Simulation summary

When Zr2CuSi in P21/m is calculated with r2SCAN, the theoretical density is 6.40 g cm⁻³, the atomisation energy per atom is 5.50 eV/atom and the DOS at E_F is 0.924 per eV per atom.
We ran r2SCAN on Ca2AlCrO5 in Ima2 and found that its theoretical density is 3.76 g cm⁻³, its decomposition energy ΔE_d (compound minus competing phases) is 0 meV per atom and its atomisation energy per atom is 5.90 eV/atom.
When BaSnS2 in P21/c is calculated with HSE06, the formation energy is -1.42 eV/atom.
We ran r2SCAN+U on Sr2MnZrO6 in I4/m and found that its formation energy is -3.12 eV/atom.
When TiMoC2 in R-3m is calculated with r2SCAN, the magnetic moment is 0.00 μB/atom.
When Ba2NiZn in R3m is calculated with PBEsol+DMFT at 600 K with a fixed double counting, paramagnetic, the paramagnetic DMFT band gap is 0.0 eV, the m*/m_band (DMFT) is 1.10, the DMFT electronic specific heat coefficient per formula unit is 5.2 mJ/(mol K²), the largest single-axis instantaneous local moment from dynamical mean-field theory is 0.86 Bohr magnetons and the largest screened local moment along one axis from paramagnetic DMFT is 0.00 Bohr magnetons.
We ran HSEsol on Cu5FeO8 in F-43m and found that its magnetic moment is 0.21 μB/atom.
When ScNiGa2 in Cmcm is calculated with PBEsol+DMFT at 600 K with a fixed double counting, the magnetic-ion PDOS normalized to the total DOS at the poorer DMFT gap edge (0 when the gap is absent or determined by a wide band) is 0.00 %.
We ran r2SCAN on ScHf2N in Cmmm and found that its bulk elastic modulus is 122 GPa.
When SrFeSbO5(100) in C2/c is calculated with r2SCAN, the specific surface energy is 1.03 J/m2.
We ran r2SCAN on Ca3Ni2 in C2/m and found that its magnetic moment is 0.00 μB/atom.
When DyFeAl4 in P21/m is calculated with r2SCAN (remark: 4f moments left out), the magnetic moment is 0.00 μB/atom.
When Sc3Ni2Al3 in P-62m is calculated with r2SCAN, the bulk elastic modulus is 101 GPa.
When ScTi2N3 in Immm is calculated with r2SCAN, the shear modulus μ is 191 GPa and the tensile modulus is 463 GPa.
When KSnS3(1-20) in P-1 is calculated with r2SCAN+rVV10 (remark: perhaps lowered by a distortion), the specific surface energy is 0.35 J/m2.
We ran r2SCAN+DMFT at 600 K with a fixed double counting, paramagnetic on Fe3NiSi in R3m (double counting: fixed, bands: r2scan, kelvin: 600) and found that its paramagnetic DMFT band gap is 0.0 eV, its largest screened local moment along one axis from paramagnetic DMFT is 2.30 Bohr magnetons and its largest single-axis instantaneous local moment from dynamical mean-field theory is 2.60 Bohr magnetons.
When CaCo2Ga3(310) in Cmcm is calculated with r2SCAN, the specific surface energy is 1.25 J/m2.
We ran r2SCAN+rVV10 on HgCo2S4(311) in Fd-3m (non-spin-polarized) and found that its specific surface energy is 1.11 J/m2.
We ran the RPA on formation and cohesion (on r2SCAN's orbitals) on ScMo2O6 in P42/mnm and found that its RPA energy of formation ΔE_f is -2.39 eV/atom and its E_coh (RPA) is 5.88 eV/atom.
We ran r2SCAN on K2NaAlO3 in C2/m and found that its formation energy is -2.17 eV/atom.
When Ru3Al2Ge4 in Cmcm is calculated with r2SCAN, the bulk elastic modulus is 178 GPa.
When TaV5C3(10-1) in C2/m is calculated with r2SCAN, the specific surface energy is 3.06 J/m2.
Experimentally, Sr2YTaO6 (P21/c) has an optical gap of 4.7 eV (at room temperature, from the onset of optical absorption). When Sr2YTaO6 in I4/m is calculated with HSE06, the calculated energy gap is 5.46 eV.
We ran r2SCAN+rVV10 on Ga2Te5 in I4/m and found that its bulk elastic modulus is 24 GPa.
When SrCaMgAs2 in Cmc21 is calculated with HSE06, the calculated energy gap is 1.53 eV.
We ran r2SCAN on anti-ThCr2Si2-type Gd2BiO2 and found that its V/N is 20.8 Å3/atom.
We ran r2SCAN on WOsB4 in P-6m2 and found that its bulk elastic modulus is 335 GPa.
We ran r2SCAN on ordered Hf0.5Ti1.5As(110) in I4mm and found that its work function φ is 3.78 eV.
When C4H12NBr in P4/nmm is calculated with r2SCAN+rVV10, the bulk elastic modulus is 15 GPa.
We ran HSE06 on HgIn2Te2 in P21/m and found that its calculated energy gap is 0.00 eV.
In experiments on PbTe (rock salt, Fm-3m), the band gap is 0.31 eV (300 K). When PbTe in P63/mmc is calculated with HSE06 (remark: without spin-orbit coupling), the calculated energy gap is 0.38 eV.
We ran HSE06 on Cs2CoPd2Se4 in Fmmm and found that its theoretical density is 5.15 g cm⁻³.